Ge₂O₆Ti (space group C2) | MACE-MPA-0 (machine-learned potential) | bulk elastic modulus: 24 GPa
S₈Sn₃Zr (space group R3̄m) | PBEsol | bulk elastic modulus: 39 GPa
Ba4Pt2LiAuAs4 (space group Imm2) | PET-MAD-S 1.6 (machine-learned potential) | bulk elastic modulus: 56 GPa
CdNiSnZn (space group P3m1) | SevenNet-l3i5 (machine-learned potential) | bulk elastic modulus: 59 GPa
ordered Zr₀.₅Ti₀.₅Si (space group Pmn2₁) | PET-OMat-S (machine-learned potential) | bulk elastic modulus: 140 GPa
CoFe₂Ni (space group Pmmm) | MACE-MPA-0 (machine-learned potential) | bulk elastic modulus: 147 GPa
Hf2ZrCN2 (space group I4mm) | SevenNet-0 (machine-learned potential) | bulk elastic modulus: 239 GPa
AgAl₂CuS₄ (space group I4̄) | PBE | bulk elastic modulus: 72 GPa
CdMg₂O₆Zn₃ (space group R3) | SevenNet-l3i5 (machine-learned potential) | bulk elastic modulus: 115 GPa
AgBi₂NaO₆ (space group R3) | PW91 | bulk elastic modulus: 71 GPa
ordered K₂Se₀.₅Te₀.₅ (space group R3̄m) | PBEsol | bulk elastic modulus: 16 GPa
NbWSi4 (space group P-1) | PET-MAD-S 1.6 (machine-learned potential) | bulk elastic modulus: 175 GPa
ordered In₀.₈Ga₀.₂P₀.₄Sb₀.₆ (space group Cm) | PET-OMAD-S (machine-learned potential) | bulk elastic modulus: 50 GPa
cubic CaTiO3 (space group Pm-3m) | optB88-vdW | bulk elastic modulus: 184 GPa; vs measured: CaTiO3 (orthorhombic perovskite, Pnma): bulk modulus = 170.9 GPa (single crystal, single-crystal XRD equation of state)
Mg2GeSiN4 (space group P21) | PET-OMat-S (machine-learned potential) | bulk elastic modulus: 156 GPa
Ag₂BiInLi₄ (space group R3m) | PBEsol | bulk elastic modulus: 48 GPa
ordered In₀.₅Al₀.₂₅Ga₀.₂₅As₀.₂₅Sb₀.₇₅ (space group Amm2) | MACE-MPA-0 (machine-learned potential) | bulk elastic modulus: 46 GPa
ordered Mg₀.₂₅Cd₀.₇₅O (space group Pm3̄m) | PBEsol | bulk elastic modulus: 148 GPa
ordered Sc₀.₇₅Al₀.₁₂₅In₀.₁₂₅N (space group Cm) | PET-MAD-S 1.6 (machine-learned potential) | bulk elastic modulus: 201 GPa
GeHfN₈Si₃Sn (space group Pm) | PET-MAD-S 1.6+D3(BJ) (machine-learned potential) | bulk elastic modulus: 139 GPa
AuCu3Sn4 (space group P-3m1) | SevenNet-l3i5 (machine-learned potential) | bulk elastic modulus: 74 GPa
Ba (space group Im3̄m) | PBE | bulk elastic modulus: 9 GPa; vs measured: bulk modulus = 9.61 GPa (298 K)
AlN₃ScY (space group P3m1) | PBEsol | bulk elastic modulus: 203 GPa
CoCu (space group P4/mmm) | LDA | bulk elastic modulus: 221 GPa
ordered PbSe₀.₅S₀.₅ (space group P4/mmm) | rVV10+SOC | bulk elastic modulus: 51 GPa
ordered Hf₀.₅Ti₀.₅N (space group Pmmn) | PBE | bulk elastic modulus: 257 GPa
beta-AlH₃ | PBE+D3 | bulk elastic modulus: 34 GPa; vs measured: AlH3 (R-3c): bulk modulus = 40 GPa (synchrotron powder XRD under pressure)
SSe (space group C2) | vdW-DF-cx | bulk elastic modulus: 31 GPa
CoGe₂Ir (space group P2₁) | PET-OMat-S (machine-learned potential) | bulk elastic modulus: 114 GPa
zinc blende CGe (space group F4̄3m) | r²SCAN+rVV10 | bulk elastic modulus: 198 GPa
TiMoN2 (space group P-6m2) | MACE-MPA-0 (machine-learned potential) | bulk elastic modulus: 347 GPa
W14TaMo (space group I-42m) | GFN1-xTB (tight binding) | bulk elastic modulus: 275 GPa